Simulation summary

formula  space group  system  method  remark  result  experiment
Cu3AgAl4O8  R-3m  -  r2SCAN meta-GGA  -  volume 10.2 A^3/atom  -
Ba5Bi2OSe  P4/mmm  on the lattice of Ba5Bi2OTe  r2SCAN meta-GGA  -  second-order elastic constant C$_{13}$ 15.99 GPa; second-order elastic constant C$_{33}$ 52.92 GPa; second-order elastic constant C$_{44}$ 17.99 GPa; Poisson's ratio ν$_H$ in the Hill approximation 0.230; polycrystalline longitudinal sound velocity 3.168 km s⁻¹; isotropic aggregate V$_S$ 1.876 km s⁻¹  -
Ta-Pd-Ni compound TaPd$_2$Ni  I4/mmm  -  EAM (force field)  doubtful: it relaxed to a cell whose proportions differ from the given one's by over 8%  volume 14.7 A^3/atom  -
C$_4$Cl$_3$CoO$_4$Pb  R3  with the lattice vectors of C$_4$Cl$_3$CoO$_4$Sn  HSE06+D3  -  calculated bandgap 3.49 eV  -
PbCdTe$_2$ (lead cadmium telluride)  R3m  -  r2SCAN meta-GGA  -  calculated bandgap 1.18 eV  -
tetragonal thallium indium ditelluride  I4/mcm  (100)-plane biaxial strain: -1%  r2SCAN meta-GGA  -  unit-cell parameter c 7.208 Å; calculated density 7.070 g/cm³; mean NN distance 3.022 Å; min. Te–1NN distance 2.828 Å; maximum first-shell bond length around tellurium 2.828 Å; relative change in the (100) interplanar spacing 0.873 %  unstrained TlInTe2 (tetragonal TlSe-type (B37), I4/mcm): a = 8.48, c = 7.189 Å (powder, X-ray diffraction)
In$_7$GaSe$_4$S$_4$  P3m1  under uniaxial strain of +1.5% in the [0001] direction  r2SCAN+D3(BJ)  -  m$_e$* 0.20 m_0  -
nickel trialuminide  P6$_3$/mmc  with the lattice vectors of IrAl$_3$  r2SCAN meta-GGA  -  electronic density of states near the Fermi level (within about 0.2 eV) 0.501 states/eV per atom  -
Mg$_4$Nb$_2$O$_9$ (magnesium niobium oxide)  P321  P321 ordering, 50% unlike pairs  HSE06 hybrid DFT  -  ΔH$_f$ -2.75 eV per atom  Mg4Nb2O9 (P-3c1): formation enthalpy -4424 kJ/mol (powder, DSC heat of reaction of MgO with Nb2O5)
CNH$_6$F  R3m  -  rev-vdW-DF2  doubtful  direction-averaged hole mass m$_h$ (harmonic mean) 3.979 m_0  -
Cs$_2$FeF$_6$ (cesium iron fluoride)  P-3m1  collinear AFM, moments changing sign from one (10-10) plane to the next  r2SCAN meta-GGA  -  magnetic moment per atom 0.02 Bohr magnetons per atom  -
CsCl-type CoSi  Pm-3m  -0.8% uniaxial strain along [001]  N12  -  electronic density of states near the Fermi level (within about 0.2 eV) 0.919 states/eV per atom; mean magnitude of the group velocity on the Fermi surface 2.576 10⁵ m/s; spin polarization ratio near the Fermi energy -50.99 %; maximum site-projected spin moment 0.456 Bohr magnetons; total energy per atom referenced to zero strain -0.239 meV/atom; longitudinal stress in uniaxial tension (+) or compression (−) 0.168 GPa  -
Nb3CrAl2C2  P3m1  -  DFT-LDA  -  electronic density of states near the Fermi level (within about 0.2 eV) 0.442 states/eV per atom  -
Y2AgGe6  Amm2  -  DFT (PBEsol)  -  volume 19.9 A^3/atom  -
VWB$_4$ (vanadium tungsten boride)  Pmmm  under uniaxial strain of -1% in the [100] direction  r2SCAN meta-GGA  -  maximum first-shell bond length around tungsten 2.368 Å; mean lateral strain ε$_{lat}$ 0.247 %  -
NbNi2Al8  Immm  +4.5% biaxial strain in the (100) plane  HSE06 hybrid DFT  -  volume 15.6 A^3/atom  -